First-principles data

| Crystal | Space group | Case | measured | Functional | Calculated energy band gap [eV] |
|---|---|---|---|---|---|
| tetragonal ZnAgHf | P4/nmm, #129 | - | - | r²SCAN | 0.00 |
| Ga4PAs3 | P3m1 | - | Ga4PAs3 (alloy, F-43m): band gap = 1.72 eV (film, photoluminescence) | r²SCAN | 1.11 |
| tetragonal ZnTi4 | I4/mmm, #139 | (100) biaxial strain, ε = -1.2% | - | LDA | 0.00 |
| Al5P2As2Sb | R3m | - | - | evGW@r2SCAN | 1.29 |
| tetragonal Al5RhRu4 | P4/m, #83 | - | - | HSE06 | 0.00 |
| monoclinic ordered Mg0.2Zn0.8S0.6Te0.4 | Cm, #8 | - | - | HISS+SOC | 2.57 |
| cubic nickel diantimonide | Fm-3m, #225 | - | - | HSEsol | 0.00 |
| trigonal Pt2TiS2Se4 | P3m1, #156 | under an applied pressure of 2 GPa | - | r2SCAN+D3(BJ) | 0.00 |
| trigonal AlGa4InP6 | P3m1, #156 | - | - | TASK | 1.86 |
| K2Mg2Si2O7 | P-31m | - | - | TASK | 7.92 |
| CaBi2S4 | R-3m | - | - | HSE06+D3(BJ) | 1.74 |
| tetragonal Al4CuMo | P4/mmm, #123 | - | - | HSE06 | 0.00 |
| trigonal Al2AuPt3Y2 | P3m1, #156 | using the Y2Pt3NiAl2 cell parameters | - | HSE06 | 0.00 |
| cubic carbon | Fd-3m, #227 | -2.4% [111] uniaxial strain | C (diamond, Fd-3m): band gap = 5.47 eV (undoped) | HSE06 | 5.37 |
| monoclinic SnIn4O8 | C2/m, #12 | -1.6% [001] uniaxial strain | - | r2SCAN+rVV10 | 1.89 |
| orthorhombic CdCu2SiS2Te2 | Fmm2, #42 | under an applied pressure of 2 GPa | - | HSE12s | 1.25 |
| Pt7Sn | Fm-3m | - | - | WC | 0.00 |
| monoclinic ordered Hf0.5Zr0.5SeTe | Cm, #8 | (100) biaxial strain, ε = +1.5% | - | rVV10 | 0.00 |
| PtAu2In | I-4m2 | - | - | HSE06 | 0.00 |
| tetragonal Al2InYN4 | I-4, #82 | - | - | GGA-PBEsol | 1.79 |
| trigonal ScRbS2O8 | P-3m1, #164 | - | - | PBE0-1/3+SOC | 7.91 |
| hexagonal ordered V2In0.5Ga0.5C | P-6m2, #187 | - | - | LDA | 0.00 |
| hexagonal lanthanum lutetium oxide | P6_3/mmc, #194 | using the LaScO3 cell parameters | unstrained LaLuO3 (perovskite, Pnma): optical gap = 5.6 eV | HSE06 | 4.76 |
| hexagonal GaNi2Mg | P6_3/mmc, #194 | - | - | HSE06 | 0.00 |